First-principles data

formula; symmetry; experiment; method; volume [Å³/atom]
Sr-La-Mn compound Sr8LaMn; P-3m1; -; r²SCAN; 51.6
In2Po2Se; Cc; -; r2SCAN+rVV10; 35.4
NO2; P-1; NO2 (P21/c): volume 13.54 Å³/atom (228 K, diffraction); r2SCAN+D4; 12.9
β-NaFeO2-type GaLiS2; -; volume 20.01 Å³/atom (diffraction); r²SCAN; 20.1
Ca2MgMo3O8; C2/m; -; r2SCAN+U; 13.2
sodium scandium zirconium sulfide (NaScZrS4); P21/m; -; r²SCAN; 22.8
TmO3H3; R3c; -; optB86b-vdW; 10.2
orthorhombic I; Cmce; volume 41.15 Å³/atom (100 K, diffraction); r2SCAN+rVV10; 40.7
RbAg3Se2; P-3m1; RbAg3Se2 (C2/m): volume 24.75 Å³/atom (diffraction); HSEsol; 31.1
Sr3Ru2O7F2; P2/c; -; r²SCAN; 12.8
potassium magnesium indium antimonide (KMgInSb2); P3m1; -; r2SCAN+rVV10; 32.5
CsFeSeF; Ima2; -; r²SCAN; 26.7
Zr6FeIn2; P-62m; -; GGA-PBEsol; 20.8
Be3B2N4; P63/mmc; -; r²SCAN; 6.4
Li2ReBr6; P-31m; -; r2SCAN+rVV10; 25.6
strontium bismuth iron oxide (Sr3Bi2Fe2O9); Aem2; -; r2SCAN+U; 15.6